Calculated properties

Within r2SCAN+rVV10, a free-standing 2D crystal of WMoS₂Se₂ (Cm) (thickness 1 layer) is found to have an electron affinity (EA) of 4.07 eV.

Within PBE, M'-YTaO4 (P2/c) is found to have a calculated band gap of 4.09 eV. As measured, it has a band gap of 5.1 eV (powder, absorption edge and luminescence excitation).

Within rSCAN, AgTcO₄(001) surface (I4₁/a) (11.1-Å-thick slab) is found to have an electron affinity (EA) of 5.81 eV.

Within PBEsol, ZnNi2O4 (Fd-3m) is found to have a cell length a of 8.158 Å, a density ρ of 6.038 g/cm³, a mean NN distance of 1.939 Å and a Zn–neighbour distance averaged over the 4 closest atoms of 1.957 Å.

GaAlO₃(112̄0) surface (R3̄) (9.8-Å-thick slab) was studied in HSE06@PBE, where its electron affinity (EA) equals 4.34 eV.

MgHgCd₂Te₄ (I4̄) was studied in MACE-MPA-0 (machine-learned potential), where its ΔE_f equals -0.51 eV per atom.

TeSe(110) surface (P4/mmm) (17.2-Å-thick slab) was studied in WC (remark: doubtful), where its density of states within about 0.2 eV of the Fermi energy equals 0.601 states/eV per atom.

Liᵢ× in chalcopyrite MgSiAs₂ (I4̄2d) (32-atom cell, chemical potentials of the pure elements) was studied in r2SCAN (remark: doubtful: it includes the strain energy of another functional's geometry), where its formation energy E_f equals 0.45 eV.

Within PBE+D3(BJ), SnPtSe₄ (C2/c) is found to have an average interlayer distance d of 5.438 Å.

Within rev-vdW-DF2, a free-standing 2D crystal of SnGeSe₂ (Pmc2₁) (2-layer stack) (remark: doubtful) is found to have an IP of 4.94 eV.

Within PBEsol, Cd₂HgF₆(100) surface (Immm) (7.7-Å-thick slab) is found to have a mean NN distance of 2.295 Å, an extent of the slab's atomic coordinates along the surface normal of 5.899 Å and a minimum distance between any two atoms of 2.242 Å.

A sheet of HfSeTe (P3m1) (2 layers) was studied in optB86b-vdW, where its work function φ equals 4.97 eV.

Within PBEsol, V_Te× in SnTe₂ (I4₁/amd) (24-atom supercell, Sn-rich conditions) is found to have a formation energy E_f of 0.22 eV.

A free-standing 2D crystal of AsP (C2) (2-layer stack) was studied in PBE+D3(BJ), where its IP equals 4.38 eV.

BiCuSeO (P4/nmm) was studied in PET-OMAD-S (machine-learned potential), where its mean atomic volume equals 16.9 Å3/atom.

MnCoAlSi (F4̄3m) was studied in MACE-MPA-0 (machine-learned potential), where its longitudinal sound velocity v_l (polycrystalline) equals 7.053 km s⁻¹, its transverse wave speed c_T in a polycrystalline solid equals 3.907 km s⁻¹ and its Debye temperature Θ_D from the average sound velocity equals 579.5 K.

Liᵢ× in GeSi₅N₈ (I4̄) (supercell of 28 atoms) was studied in PBE, where its largest displacement of a host atom equals 0.248 Å.

Within PBEsol, SnSiO₄ (Pmn2₁) is found to have a ΔE_f of -2.12 eV per atom.

Within WC, B20 MnSi(001) surface (P2₁3) (4.5-Å-thick slab) (remark: doubtful: it includes the strain energy of another functional's geometry) is found to have a specific surface energy of 2.45 J/m².

Within rev-vdW-DF2, S_Se× in NbWS₂Se₂ (P6̄m2) (supercell of 24 atoms) is found to have a mean outward relaxation of the nearest neighbours around the defect of -0.026 Å and a largest displacement of a host atom of 0.026 Å.

PdAs₂(001) surface (Pa3̄) (6.1-Å-thick slab) was studied in PBE, where its electron affinity (EA) equals 4.80 eV.

Within Stillinger-Weber (force field), Hg₃Zn₃Se₃Te₂S (P31m) is found to have a transverse wave speed c_T in a polycrystalline solid of 1.853 km s⁻¹ and a Debye temperature Θ_D from the average sound velocity of 207.1 K.

The (0001) surface of hcp Pb (P63/mmc) (14.6 Å film) was studied in PBEsol (remark: doubtful: it includes the strain energy of another functional's geometry), where its specific surface energy equals 0.42 J/m². Experiment gives Pb (Fm-3m) a mean surface energy of 0.56 J/m² (generally measured just below the melting point).

Within PBEsol, HfZrO₄(010) surface (Pmmn) (3.6-Å-thick slab) is found to have an IP of 6.14 eV.

Li3Ag (Fm-3m) was studied in PBEsol, where its bulk modulus B equals 28 GPa.

Within PBEsol, breithauptite (SbNi) (P63/mmc) is found to have a cell length a of 3.915 Å, a cell parameter along the c axis of 5.072 Å, a density ρ of 8.900 g/cm³, a mean NN distance of 2.564 Å and a Sb–neighbour distance averaged over the 6 closest atoms of 2.592 Å. In the lab, it shows a = 3.942, c = 5.155 Å (NiAs type (B8), 50 at.% Sb) and a density of 8.639 g/cm³ (breithauptite, X-ray density).

Within r2SCAN, Hf2ZrSi3N8 (P1) is found to have an electron effective mass of 1.04 m_e.

V_Te× (site 3 of 5) in Bi₂Sb₂Te₅Se (P1) (30-atom cell, chemical potentials of the pure elements) was studied in SevenNet-0 (machine-learned potential), where its formation energy E_f equals 0.81 eV.

Within mBJ, Rb₂KB₂Ta₃O₁₂ (Amm2) (remark: doubtful) is found to have a reciprocal of the direction-averaged inverse hole effective mass of 3.572 m_e.

Within SevenNet-l3i5 (machine-learned potential), Cu₂InAlO₄(010) surface (C2/m) (6.2-Å-thick slab) is found to have a specific surface energy of 0.69 J/m².

Within SCAN, HfTiO₄(010) surface (P2₁/m) (7.3-Å-thick slab) (remark: doubtful: it includes the strain energy of another functional's geometry) is found to have a specific surface energy of 0.75 J/m².

Within PBE, AgCrS₂(112̄0) surface (R3m) (5.2-Å-thick slab) is found to have a highest spin magnetic moment among all atomic sites of 3.027 μ_B.